Calculated properties

[r2SCAN+D3(BJ)] GeSeTe (Immm), at 3 GPa: calculated electronic band gap = 0.00 eV
[DFT (PBEsol)] Sc3YN2 (P63/mmc, #194), at 6 gigapascals: calculated electronic band gap = 0.00 eV
[vdW-DF-cx] Mg2ScWO6 (R3, #146): calculated electronic band gap = 0.00 eV
[HISS] V6MnCo (Cmmm, #65), +1.5% biaxial strain in (010), no Poisson relaxation: calculated electronic band gap = 0.00 eV
[HSE06 hybrid DFT] Ag2SnSSe2 (Cmc21, #36), shear strain of +3.38% between the [010] and [100] directions: calculated electronic band gap = 0.92 eV
[HSE12s] In2Sc3GaN6 (Pm): calculated electronic band gap = 2.53 eV
[HSEsol] GaAl5As4Sb2 (P3m1, #156), shear strain of +3.6% between the [0001] and [1-100] directions: calculated electronic band gap = 0.53 eV
[r2SCAN0] TaNb2PO10 (Cm, #8), at 8 gigapascals: calculated electronic band gap = 4.85 eV
[LAK] BaBiBS4 (C2/m, #12): calculated electronic band gap = 2.67 eV [experimental value: band gap = 2.34 eV (experimental value quoted from Geng et al.)]
[mBEEF] HfTi2N (Cmmm, #65): calculated electronic band gap = 0.00 eV
[AM05] Ni12AlP3 (P4/mmm, #123): calculated electronic band gap = 0.00 eV
[DFT (PBEsol)] BeGa2SiN4 (I-42m, #121): calculated electronic band gap = 3.35 eV
[DFT-LDA] CaVSe3 (Pnma, #62): calculated electronic band gap = 0.00 eV
[evGW@r2SCAN] MgMnSe2 (P-4m2), +2% biaxial strain in the (001) plane, other dimensions held: calculated electronic band gap = 3.12 eV
[DFT (PBEsol)] MgHg6S7 (R3m, #160): calculated electronic band gap = 0.00 eV
[DFT (PBEsol)] In3Ga2P2Bi3 (R3m, #160), keeping the In3Ga2P2Sb3 lattice: calculated electronic band gap = 0.00 eV
[v2-sregTM] HfTaV2O6 (R3, #146), at 20 gigapascals: calculated electronic band gap = 0.00 eV
[LDA (VWN)] ScTe (P63/mmc), +2% biaxial strain in the (0001) plane: calculated electronic band gap = 0.00 eV
[WC] Ta4Nb5 (I4/mmm, #139): calculated electronic band gap = 0.00 eV
[DFT (PBEsol)] PtCuGaZn (F-43m, #216): calculated electronic band gap = 0.00 eV
[TASK] O (C2/c): calculated electronic band gap = 0.24 eV
[HSE12+SOC] Ti5Ir (P4/mmm, #123): calculated electronic band gap = 0.00 eV
[rev-vdW-DF2] Cd2Hg2SSe3 (R3m): calculated electronic band gap = 0.00 eV
[GW (G₀W₀@r2SCAN)] Sr2In2S5 (Ima2, #46): calculated electronic band gap = 1.61 eV
[r2SCAN+rVV10] C4H12P10S8 (P-1, #2), at 2 gigapascals: calculated electronic band gap = 0.61 eV
[DFT (PBEsol)] Pd3InSn2 (P-6m2, #187): calculated electronic band gap = 0.00 eV
[PBE0] lead hafnate (Ima2, #46): calculated electronic band gap = 3.90 eV [experimental value: PbHfO3 (perovskite, Pbam): band gap = 3.4 eV (optical measurement)]
[DFT (PBEsol)] Ti2PdNi3Al2 (P3m1, #156), +2% uniaxial deformation along [1-100]: calculated electronic band gap = 0.00 eV
[r2SCAN meta-GGA] Sn2Ge5Se3Te4 (Cm, #8), under biaxial strain of +3% in the (100) plane: calculated electronic band gap = 0.27 eV
[DFT-LDA] AgZnNbO4 (I-4, #82): calculated electronic band gap = 2.00 eV
[HSE06 hybrid DFT] Sr9Te2SeC9 (P-62m, #189): calculated electronic band gap = 1.80 eV
[B1WC] CdZn7O8 (P3m1, #156): calculated electronic band gap = 1.53 eV